Calculated properties

| compound | space group | case | method | remark | atomic volume [Å^3/atom] | experiment |
|---|---|---|---|---|---|---|
| Ba2Ag4InSi3 | P-4m2 | - | r2SCAN+rVV10+SOC | - | 22.7 | - |
| Ti4CoNi3Si4 | Pm | uniaxially strained by -4.5% along [010] | DFT-PBEsol | - | 12.6 | - |
| Hf2N2Se | P63/mmc | -0.8% biaxial strain in the (0001) plane | DFT-PBEsol | - | 14.6 | - |
| MnSn2O2Cl2 | C2/m | ↑↑ spin arrangement | DFT (LDA) | - | 18.5 | - |
| Ga2AsSb | Amm2 | - | DFT-PBEsol | - | 25.6 | - |
| IrNiSi4 | R-3m | uniaxially strained by -0.8% along [0001] | DFT-PBEsol | - | 14.2 | - |
| α-AgGaO2 | R-3m | - | MACE-MPA-0 (machine-learned potential) | - | 12.6 | AgGaO2 (Pna21): volume 13.59 Å³/atom (293 K, diffraction) |
| Sc3SbIn2F14 | Imm2 | P = 20 GPa | CHGNet 0.3.0 (machine-learned potential) | - | 12.7 | - |
| Mg2Hg2Se3Te | R3m | - | PET-OMat-S (machine-learned potential) | - | 30.3 | - |
| BeTe | F-43m | +1.6% biaxial strain in the (111) plane | DFT-PBEsol | - | 22.6 | - |
| InAl5As4P2 | P3m1 | at 2 GPa | MACE-MPA-0+D3(BJ) (machine-learned potential) | - | 22.3 | - |
| SrPb3 | Pm-3m | - | DFT-HSE06 | - | 31.2 | SrPb3 (P4/mmm): volume 30.84 Å³/atom (diffraction) |
| NaCl-type HgO | - | P = 12 GPa | MACE-MPA-0 (machine-learned potential) | - | 13.9 | HgO (Imm2) at ambient pressure: volume 16.13 Å³/atom (diffraction) |
| Hf4MgC2As | P-6m2 | - | DFT-PBEsol | - | 16.7 | - |
| Ni3Se2 | Cmcm | - | SOGGA | - | 13.2 | Ni3Se2 (R32): volume 15.22 Å³/atom (diffraction) |
| RuGa | Immm | - | r2SCAN+SOC | - | 14.2 | RuGa (Pm-3m): volume 13.64 Å³/atom (diffraction) |
| AuAlTeSe | P4mm | - | DFT-PBEsol | - | 21.7 | - |
| Hf4Si2CN | P-3m1 | - | optB88-vdW | - | 15.3 | - |
| USn3 | P4/mmm | +1.5% biaxial strain parallel to (110) | SevenNet-0 (machine-learned potential) | - | 25.2 | unstrained USn3 (Pm-3m): volume 24.75 Å³/atom (diffraction) |
| 2H-TaS2 | - | uniaxially strained by -1.2% along [1-100] | rVV10 | - | 19.7 | unstrained TaS2 (P63/mmc): volume 19.18 Å³/atom (diffraction) |
| TiTe3 | P4/mmm | - | revTPSS | - | 27.9 | - |
| Mn5Co | P-62m | - | DFT-r2SCAN | - | 10.3 | - |
| KPbTa2O6 | Fm-3m | - | DFT (LDA) | - | 12.6 | - |
| MnSO4 | C2/c | - | SevenNet-0 (machine-learned potential) | not the ground state | 14.3 | MnSO4 (Cmcm): volume 12.09 Å³/atom (diffraction) |